DFT results

Crystal; Symmetry; System; Functional; Remark; Result; expt.
barium indate; Ima2, #46; -; r2SCAN; -; V/N 17.1 Å^3/atom; volume = 16.97 Å³/atom (diffraction)
Ga3Al2P4As; R3m; -; PET-MAD-S 1.6 (machine-learned potential); without LO-TO splitting; highest phonon wavenumber at q = 0 (without LO–TO splitting) 458 cm⁻¹; -
AsMnRu2; P4/mmm, #123; FM configuration; HISS; -; computed band gap 0.00 eV; -
CoFe8MnPd2; I4mm, #107; -; MACE-MPA-0 (machine-learned potential); -; "G_Hill 64.73 GPa; VRH-averaged elastic modulus E 169.5 GPa; second-order elastic constant C11 260.3 GPa; second-order elastic constant C12 52.46 GPa; second-order elastic constant C13 131.0 GPa; second-order elastic constant C33 183.4 GPa"; -
C6H12Se2; P-1, #2; pressurized to 1 GPa; r²SCAN+D3(BJ)-ATM; -; V/N 9.6 Å^3/atom; -
TiMnV4Mo2; Pmmn; -; PBEsol; -; V/N 13.6 Å^3/atom; -
LuCuCdAs2; P3m1; on the lattice of LuCuZnAs2; HSEsol; -; computed band gap 0.49 eV; -
CaK2MnO8V2; P-3m1, #164; -; r2SCAN; -; magnetic moment per atom 0.36 μB/atom; -
C16H11N3; P-1, #2; pressurized to 2 GPa; M08-SO; -; computed smallest valence-to-conduction band gap at the same k-point 4.618 eV; -
Cu4Fr3Rb; Pmmm, #47; -; TASK; -; average electron effective mass 0.27 m_e; -
Cd4S3Te3Zn2; Cm, #8; (001)-plane biaxial strain: -0.5%; HSE06; -; V/N 27.8 Å^3/atom; -
Ag2Al; I4/mmm, #139; -; LDA; -; V/N 15.5 Å^3/atom; -
AgCuGeTe4Zn; I-4, #82; (001)-plane biaxial strain: +1%; SOGGA; -; computed band gap 0.00 eV; -
CoF4Rb2; I4/mmm, #139; spin-paired calculation; PBEsol; -; computed band gap 0.00 eV; -
PdPt3Si4; Cc, #9; -; HSE06; -; electronic density of states near the Fermi level (within about 0.4 eV) 0.202 states/eV per atom; -
AgBiSiSe4; C2; I-4 order; DD-r²SCANH; doubtful: the cells may differ in a second way, such as a distortion that only some of them made, so their differences needn't come from the stated change; computed band gap 1.17 eV; -
C2N2Nb3W; P3m1, #156; -; SevenNet-l3i5 (machine-learned potential); -; "second-order elastic constant C44 128.3 GPa; Poisson's ratio ν_H in the Hill approximation 0.285; polycrystalline longitudinal sound velocity 7.052 km/s; transverse wave speed c_T in a polycrystalline solid 3.864 km/s; Debye characteristic temperature from elastic data 575.4 K"; -
Co2Fe4Ti7; C2/m, #12; -; PBEsol; -; V/N 13.1 Å^3/atom; -
Co2ScTi; P4/mmm, #123; -; PET-OMat-S (machine-learned potential); -; B_0 130 GPa; -
As2AuK5; R-3m, #166; -; PBEsol; without LO-TO splitting; highest phonon wavenumber at q = 0 (without LO–TO splitting) 197 cm⁻¹; -
La4PSe3; I4/mmm; -; PET-MAD-S 1.6 (machine-learned potential); without LO-TO splitting; highest phonon wavenumber at q = 0 (without LO–TO splitting) 253 cm⁻¹; -
CaMg; Pnma; -; r2SCAN; -; electronic density of states near the Fermi level (within about 0.2 eV) 0.607 states/eV per atom; -
RuSiZr; P-62m, #189; -; SCAN; -; V/N 15.7 Å^3/atom; volume = 15.78 Å³/atom (diffraction)
SnTi2; P6_3/mmc, #194; (10-10)-plane biaxial strain: +1.2%; r2SCAN; -; "cell parameter along the c axis 5.689 Å; crystal density 6.436 g/cm³; average nearest-neighbor distance 2.767 Å; minimum first-shell distance around Sn 2.728 Å; longest center-to-vertex distance in the Sn coordination polyhedron 3.097 Å; strain component in the direction normal to (10-10) -0.783 %"; unstrained SnTi2 (Ni2In type, P63/mmc): a = 4.653, c = 5.7 Å